First-principles data

Al3SbAs2 (space group P3m1, trigonal), strained +2.25% in shear between [11-20] and [1-100] by PET-OMat-S (machine-learned potential) → lowest optical phonon at the zone centre (negative if imaginary) 51.64 cm⁻¹
sodium calcium lutetium selenide (Na3CaLuSe4) (space group P-43m, cubic) by PBEsol → hole mass (harmonic mean over directions) 1.095 m_e, shear modulus (Hill average) 10.01 GPa, Young's modulus (Hill average) 27.54 GPa, elastic constant C11 50.75 GPa, elastic constant C12 29.82 GPa
ordered TlCdCl1.5I1.5 (space group P-4m2, tetragonal) by PBE → mean electron effective mass 0.40 m_e
demicheleite-(Cl) (BiSCl) (space group Pnma, orthorhombic), (001)-plane biaxial strain: +1%, cell clamped out of plane by PBE0@PBE → theoretical smallest direct gap 3.274 eV; vs measured: unstrained BiSCl (SbSI type, Pnma): band gap 1.89 eV
osmium germanide (Os2Ge3) (space group P-4c2, tetragonal) by PBE → theoretical smallest direct gap 0.835 eV
ordered BaIn0.5Ga0.5O2F (space group I4/mmm, tetragonal) by CHGNet 0.3.0 (machine-learned potential) → volume 14.7 Å³/atom
Hg6SeS2Te3 (space group P31m, trigonal) by Stillinger-Weber (force field) → lowest optical phonon at the zone centre (negative if imaginary) 43.66 cm⁻¹
ordered Al0.2Ga0.8P0.2As0.8 (space group Cm, monoclinic) by SevenNet-l3i5+D3(BJ) (machine-learned potential) → bulk modulus 69 GPa
Ti4C3N (space group Pm-3m) by r²SCAN → lowest optical phonon at the zone centre (negative if imaginary) 293.3 cm⁻¹
C14 Laves phase NbFe2 (space group P63/mmc, hexagonal), under biaxial strain of -1.5% in the (0001) plane by PBEsol (remark: doubtful) → theoretical band gap 0.00 eV
lead zinc selenide (PbZn4Se5) (space group Imm2, orthorhombic) by LDA → formation energy -0.54 eV/atom
cobalt iridium silicide (Co3Ir2Si10) (space group R-3m, rhombohedral), (010)-plane biaxial strain: -2.4%, cell clamped out of plane by r²SCAN → theoretical band gap 0.00 eV
sudburyite (PdSb) (space group P63/mmc, hexagonal), input structure in space group P63/mmc by PBE → density of states within about 0.2 eV of the Fermi level 0.470 states/eV per atom, mean Fermi velocity 7.556 10⁵ m/s
ordered Si0.625Ge0.375 (space group P-43m, cubic), P = 1 GPa by PBE+D2 (remark: without LO-TO splitting) → highest zone-center phonon frequency 485 cm-1
PtCuAsS2 (space group Cmc21, orthorhombic), uniaxial [010] strain of +2.4% by PBEsol (remark: doubtful) → density of states within about 0.2 eV of the Fermi level 0.106 states/eV per atom
GaAl2B2N5 (space group R3m, rhombohedral) by PBEsol → static dielectric constant 10.9
InGaBSb3 (space group Imm2) by PET-MAD-S 1.6 (machine-learned potential) → lowest optical phonon at the zone centre (negative if imaginary) 46.52 cm⁻¹
ordered CuAl0.5Ga0.5S2 (space group I-4, tetragonal), under biaxial strain of -3% in the (001) plane by PBE (remark: doubtful) → static dielectric constant 9.9
Ga3PSb2 (space group I-4m2, tetragonal) by MACE-MPA-0 (machine-learned potential) → elastic constant C44 42.88 GPa
lutetium iron cobalt carbide (Lu2FeCoC2) (space group Pmmm, orthorhombic), under biaxial strain of -1.2% in the (100) plane by PBEsol → lattice constant a 3.554 Å, lattice constant b 3.560 Å, lattice constant c 6.421 Å, density 9.989 g/cm³, mean distance to the nearest neighbour 1.984 Å, shortest distance from Fe to its first shell of neighbours 1.780 Å
HfNbN2 (space group P-6m2), +2% uniaxial strain along [11-20] by PBEsol → density of states within about 0.2 eV of the Fermi level 0.359 states/eV per atom, mean Fermi velocity 4.616 10⁵ m/s, energy relative to the unstrained cell 6.035 meV/atom, uniaxial stress, positive in tension 8.878 GPa
AlSb (space group F-43m), -2% uniaxial strain along [111] by PBE (remark: without LO-TO splitting) → highest zone-center phonon frequency 312 cm-1; vs measured: unstrained AlSb (F-43m): highest zone-centre phonon 319 cm⁻¹ (infrared reststrahlen reflectivity)
YGa3InN5 (space group Imm2) by PBEsol → theoretical smallest direct gap 0.800 eV
ordered GaTe0.25Se0.375S0.375 (space group P3m1, trigonal) by LDA → hole mass (harmonic mean over directions) 0.250 m_e